rock-salt HfC in #225
functional: optB88-vdW
N(E) within ~0.4 eV of EF: 0.148 states/eV per atom

lanthanum platinum arsenide (LaPtAs) in #194, neutral vacancy on the As sublattice (VAs), 36-atom supercell
functional: hybrid DFT (HSE06)
N(E) within ~0.4 eV of EF: 0.240 states/eV per atom

MgZrPtPd intermetallic in #216, substitutional Cu impurity at the Mg site (CuMg), on 1 of 8 sublattice sites
functional: hybrid DFT (HSE06)
N(E) within ~0.4 eV of EF: 0.487 states/eV per atom

hafnium selenide (Hf5Se4) in #87, neutral vacancy on the Hf sublattice (VHf) (13-fold site), 27-atom supercell
functional: DFT (PBEsol)
N(E) within ~0.4 eV of EF: 0.569 states/eV per atom

Ba3Ag5 intermetallic in #63
functional: GAM
N(E) within ~0.4 eV of EF: 0.522 states/eV per atom

LaCo2SiP in I4mm, neutral O interstitial, 25-atom cell
functional: hybrid DFT (HSE06)
N(E) within ~0.4 eV of EF: 0.305 states/eV per atom
spin polarization ratio near the Fermi energy: -4.07 %
total spin magnetic moment of the cell: 10.33 μ_B
largest local spin magnetic moment μ_spin: 1.444 μ_B

iron germanide (Fe3Ge) in #221
functional: DFT (r2SCAN)
N(E) within ~0.4 eV of EF: 0.495 states/eV per atom
largest local spin magnetic moment μ_spin: 2.749 μ_B
lab value: ordered moment 2.2 μB (for Fe, by magnetisation measurements)

hafnium niobium tungsten carbide (HfNb4WC4) in #2
functional: HISS
N(E) within ~0.4 eV of EF: 0.312 states/eV per atom

L21 TiCu2Al
functional: vdW-DF2
N(E) within ~0.4 eV of EF: 0.487 states/eV per atom

Pd2Al intermetallic in #62
functional: HISS+SOC
N(E) within ~0.4 eV of EF: 0.286 states/eV per atom

ordered Ba0.5Ca0.5ZnGa in #164, neutral vacancy on the Ba sublattice (VBa), 24-atom supercell
functional: DFT (PBEsol)
N(E) within ~0.4 eV of EF: 0.528 states/eV per atom

PdZn7 in Fm-3m, Mg substituting for Zn (next to 12 Zn), 1 in 28
functional: DFT (PBEsol)
N(E) within ~0.4 eV of EF: 0.259 states/eV per atom

Ca3In12Sn intermetallic in #123, substitutional Pb impurity at the In site (PbIn) (site 3 of 5), on 1 of 24 sublattice sites
functional: optB88-vdW
N(E) within ~0.4 eV of EF: 0.496 states/eV per atom

Rh7Pd in Fm-3m, Ag substituting for Pd, 1 in 4
functional: MS-B86bl
N(E) within ~0.4 eV of EF: 1.453 states/eV per atom

Zr5Ga3 in P63/mcm
functional: HSE12s
N(E) within ~0.4 eV of EF: 0.685 states/eV per atom

La4GeAsS2 in #10, neutral vacancy on the As sublattice (VAs), 32-atom supercell
functional: DFT (r2SCAN)
N(E) within ~0.4 eV of EF: 0.386 states/eV per atom